the learned potential PET-MAD (on structures that it relaxed and DFT didn't) gives Na3AlF6 [P21/c] (ion: Na, by: vacancy) an Em(V_Na) along the lowest-barrier path (MLIP) of 0.39 eV and an activation energy for sodium migration in all three dimensions by the vacancy mechanism, from a machine-learned interatomic potential of 0.47 eV.

r2SCAN+U+rVV10 gives Cs3MgMn2Cl9 [R3m] a calculated density of 3.47 g/cm³ and an E_compound − E_competing phases of 2 meV per atom.

HSEsol predicts that AgScP2Se6 [P-31c] has a calculated band gap of 2.44 eV.

an optimally tuned hybrid (PBE-based, from PBEsol's permittivity) gives PmLuO3 [Cm] (permittivity: PBEsol) (remark: 4f levels left out) a calculated energy difference ΔEg between the smallest direct and fundamental band gaps using the optimally tuned (OT) hybrid of 0.16 eV, an optimally tuned αSR of 25.4 % and a Wannier spread Ω of the orbital used for tuning of 1.24 Å².

DFT-r2SCAN gives Zr3Ni [Pm-3n] a calculated density of 7.08 g/cm³, an E_compound − E_competing phases of 197 meV per atom, a cohesive energy of 5.46 eV atom⁻¹ and an electronic DOS g(EF) of 1.29 per eV per atom.

r2SCAN+D4 gives GaGe2Br7 [P-1] a magnetic moment per atom of 0.00 μ_B/atom.

r2SCAN+rVV10 gives GdCI [C2/m] a calculated density of 6.52 g/cm³, an E_compound − E_competing phases of -35 meV per atom, a cohesive energy of 5.52 eV atom⁻¹ and an electronic DOS g(EF) of 0.21 per eV per atom.

DFT-HSE06 gives Fe(OH)2F [P1] a calculated band gap of 4.26 eV.

DFT-r2SCAN gives BaPa2O6 [R32] a formation energy per atom of -3.70 eV atom⁻¹.

DFT-r2SCAN predicts that TlGaMo2O8 [P-3m1] has a magnetic moment per atom of 0.00 μ_B/atom.

r2SCAN+U+rVV10 gives CsCoCl3 [Pm-3m] a maximum local moment m_max of 2.66 μ_B, a magnetisation μ0M of 0.00 T and a magnetic energy difference ΔE = E_other − EFM (lowest-energy other order) of -71 meV per magnetic atom. Measurements on CsCoCl3 (phase not stated) find an ordered moment of 2.3 μB (single crystal, for Co, 4.2 K, neutron diffraction).

DFT-r2SCAN predicts that CsFeO2 [I-42d] has a calculated density of 4.99 g/cm³ and a cohesive energy of 4.54 eV atom⁻¹.

DFT-r2SCAN predicts that SrCrMoO7 [C2/m] has a formation energy per atom of -2.31 eV atom⁻¹.

HSEsol gives Rb2AgTaS4 [Fddd] a magnetic moment per atom of 0.00 μ_B/atom.

DFT-r2SCAN gives CaAu2Ga [Cmcm] a formation energy per atom of -0.66 eV atom⁻¹.

DFT-r2SCAN gives TlPdSb2O8 [Immm] a magnetic moment per atom of 0.00 μ_B/atom.

DFT-r2SCAN gives Ru2BP [Pmn21] a modulus of rigidity of 114 GPa and a modulus of elasticity of 300 GPa.

DFT-HSE06 gives HgCl [Cmcm] a calculated band gap of 3.34 eV. When HgCl (I4/mmm) is measured, the band gap is 3.5 eV.

DFT-PBE predicts that RbAuCl4 [C2/c] has a volume of 32.8 Å3/atom. As measured, RbAuCl4 (C2/c) has a volume of 29.33 Å³/atom (diffraction).

DFT-r2SCAN predicts that LiFe2P2 [P4mm] has a formation energy per atom of -0.38 eV atom⁻¹.

r2SCAN+U predicts that FeIrF6 [R-3] has a calculated density of 6.10 g/cm³ and an E_compound − E_competing phases of 12 meV per atom.

r2SCAN+U gives KVO(PO4) [Pna21] a volume of 13.3 Å3/atom. In the lab, it shows a volume of 13.35 Å³/atom (diffraction).

r2SCAN+U gives MnReBr6 [P-62m] a calculated density of 4.71 g/cm³.

r2SCAN+rVV10 gives BaGa2GeS6 [P1] a formation energy per atom of -1.13 eV atom⁻¹.